Calculated properties

zinc-blende CdTe, (110) surface plane, 11.6 Å thick layer / DFT (PBE) / VBM depth below vacuum: 5.19 eV; vs expt.: ionisation energy 5.78 eV ((110) face)
orthorhombic Sb2Se3 in Pnma, sheet, 1 layer / r2SCAN+D4 (remark: doubtful: it includes the strain energy of another functional's geometry) / heat of formation: -0.19 eV atom⁻¹
karrooite (MgTi2O5) in Cmcm, (001) surface, 5.1 Å film / MACE-MPA-0+D3(BJ) (machine-learned potential) / E_surf: 1.50 J/m^2
Hf3ZrO8 in I-42m / SevenNet-0 (machine-learned potential) / mean atomic volume: 11.4 Å³ per atom
YCu in Pm-3m, (110) surface, 12.3 Å film / DFT (r2SCAN) / mean density of states in a window of roughly ±0.2 eV centred on EF: 0.734 states/eV per atom
monoclinic BeHg3Zn2S6 in Cm, monoclinic, I-for-S substitution (site 5 of 6), I doping level: 8.33% / DFT (r2SCAN) / lattice parameter b: 4.101 Å / c-axis length: 7.020 Å / mean dopant–neighbour distance over the 4 closest atoms: 2.908 Å / change in cell volume per atom: 7.484 %
Co3Ni3P2As4 in Cm, neutral Ni-on-As antisite (site 3 of 4), 24-atom cell, from the pure elements / DFT (PBE) (remark: doubtful: it includes the strain energy of another functional's geometry) / formation energy: 1.34 eV
tetragonal La4Mn2FeCoSn4 in I-42m, tetragonal / MACE-MPA-0 (machine-learned potential) / mean atomic volume: 25.5 Å³ per atom
trigonal Al5InSb6 in P31m, trigonal, (10-10) surface plane, 6.5 Å thick layer / PBE+D4 (remark: doubtful: it includes the strain energy of another functional's geometry) / E_surf: 0.68 J/m^2
cubic La3In in Fm-3m, cubic / RPBE / mean density of states in a window of roughly ±0.4 eV centred on EF: 1.726 states/eV per atom
rhombohedral Zn2PI in R3m, rhombohedral, (11-20) surface plane, 6.0 Å thick layer / revPBE / electron affinity: 3.29 eV
monoclinic SnGeS2Se2 in C2/m, monoclinic, 2D sheet, thickness of 2 layers / r2SCAN+D3(BJ) / mean distance to the closest neighbouring atom: 2.513 Å / vertical distance between the top and bottom atoms: 9.323 Å / mean interlayer d-spacing: 6.152 Å